Simulation summary

Compound & Space group & System & expt. & Functional & Remark & Result \\
\hline
Cd$_{2}$HgS$_{2}$Se & No. 160 & - & - & r²SCAN & - & conduction-band effective mass 0.07 mₑ \\
NaBiHf2O6 & Imm2 & - & - & GW (G0W0 from r2SCAN) & - & calculated direct gap E$_{g}$,dir 4.720 eV \\
AuRb$_{2}$I & No. 225 & - & - & SevenNet-l3i5 (machine-learned potential) & - & formation energy -0.88 eV per atom \\
PtVS$_{3}$Se & No. 156 & - & - & r2SCAN+D3(BJ) & without LO-TO splitting & maximum zone-center phonon frequency (no LO-TO splitting) 353 cm^-1 \\
HgAu$_{2}$GeS$_{2}$Te$_{2}$ & No. 5 & - & - & PBEsol+D3(BJ) & - & atomic volume 24.6 Å³/atom \\
SrTe & P63/mmc & - & - & HSE & - & atomic volume 38.0 Å³/atom \\
Ni$_{2}$TaTi$_{3}$ & No. 42 & - & - & GGA-PBEsol & - & speed of sound (longitudinal, polycrystalline) 5.124 km s⁻¹; aggregate shear-wave velocity V$_{S}$ 2.099 km s⁻¹; Θ$_{D}$ (elastic) 290.0 K \\
Hf$_{2}$CsN$_{3}$ & No. 164 & - & - & r²SCAN & - & atomic volume 15.2 Å³/atom \\
ordered CuBr$_{0.5}$I$_{0.5}$ & No. 101 & - & - & HSE06+D3(BJ) & doubtful & conduction-band effective mass 0.49 mₑ \\
strontium zirconate & No. 12 & - & SrZrO3 (perovskite, Pnma): static permittivity 30 (ceramic) & r²SCAN & - & static ε$_{r}$ 13.1 \\
Zn$_{3}$Au$_{4}$Hf & No. 123 & - & - & r²SCAN & - & DOS near E$_{F}$ (about ±0.2 eV) 0.402 states/eV per atom \\
rubidium hexafluorotantalate & No. 225 & ε_[001] = +2%, uniaxial & - & HSE06+BSE & - & binding energy of the lowest zero-momentum exciton 4.937 eV; lowest dipole-allowed exciton energy 5.121 eV; index of refraction n at a wavelength of 589 nm accounting for electron-hole attraction 1.386 \\
Co$_{2}$LuGe$_{2}$ & No. 69 & - & - & HSEsol & - & calculated VBM–CBM gap 0.00 eV \\
BaAg2Se2 & I4/mmm & - & - & r²SCAN & - & calculated direct gap E$_{g}$,dir 1.279 eV \\
ordered Sn$_{0.5}$Ge$_{0.25}$Si$_{0.25}$ & No. 25 & - & - & PET-OMat-S (machine-learned potential) & - & lowest optical-branch frequency at the BZ center (negative for an imaginary mode) 57.48 cm^-1 \\
Si$_{3}$Sb$_{4}$ & No. 176 & - & - & GGA-PBEsol & without LO-TO splitting & maximum zone-center phonon frequency (no LO-TO splitting) 336 cm^-1 \\
AlGa$_{4}$N$_{2}$As$_{3}$ & No. 160 & +1% equibiaxial strain in (0001) & - & rMS-RPBEl & - & DOS near E$_{F}$ (about ±0.2 eV) 0.098 states/eV per atom \\
ordered Nb$_{0.75}$Ta$_{0.25}$ & No. 225 & - & - & GGA-PBEsol & - & electrical resistivity at 300 K 15.4 μΩ·cm \\
GaAl2N3 & P3m1 & at 4.5 GPa & - & r²SCAN & without LO-TO splitting & maximum zone-center phonon frequency (no LO-TO splitting) 817 cm^-1 \\
zinc silicon nitride & No. 166 & - & - & GGA-PBEsol & - & static ε$_{r}$ 43.1 \\
Ti$_{2}$Y$_{2}$SiGe & No. 74 & - & - & vdW-DF3-opt1 & - & formation energy -0.73 eV per atom \\
Ga$_{4}$InP$_{3}$As$_{2}$ & No. 160 & ε_[11$\bar{2}$0] = +1%, uniaxial & - & GGA-PBEsol & - & strain energy per atom 0.768 meV per atom; uniaxial stress (tension positive) 1.106 GPa \\
C15 Co$_{2}$Yb & - & +3% equibiaxial strain in (001) & - & HSE & doubtful & strain energy per atom -119.0 meV per atom; avg. in-plane stress (+ = tension) -2.006 GPa \\
AlSbF6 & C2/m & - & - & GGA-PBEsol & doubtful & conduction-band effective mass 0.97 mₑ \\
IrRuHfSi$_{2}$ & No. 119 & - & - & HSE & - & DOS near E$_{F}$ (about ±0.2 eV) 0.311 states/eV per atom; VRH shear modulus G 110.6 GPa; VRH Young's modulus 285.3 GPa; C$_{11}$ 367.3 GPa; C$_{12}$ 164.8 GPa; C$_{13}$ 142.5 GPa \\
CsClF$_{6}$ & No. 148 & -0.8% equibiaxial strain in (0001) & - & r²SCAN & without LO-TO splitting & maximum zone-center phonon frequency (no LO-TO splitting) 578 cm^-1 \\
La4Ti3O12 & R-3 & +2.25% biaxial strain in the (0001) plane, other dimensions held & unstrained La4Ti3O12 (R-3): band gap 3.9 eV (powder, diffuse reflectance) & DD-RSH-CAM & - & calculated direct gap E$_{g}$,dir 5.508 eV \\
GaCuPd$_{4}$As & No. 123 & - & - & r²SCAN & - & formation energy -0.43 eV per atom \\
KCsTe & No. 129 & - & - & r²SCAN & - & formation energy -1.24 eV per atom \\
SnMg$_{3}$SrN$_{4}$ & No. 8 & - & - & rMS-RPBEl & - & atomic volume 14.6 Å³/atom \\
GaSnNaF$_{6}$ & No. 143 & - & - & r2SCAN+rVV10 & - & atomic volume 13.0 Å³/atom \\
Cs2CuAuO4 & Amm2 & - & - & mTASK & - & calculated VBM–CBM gap 1.35 eV \\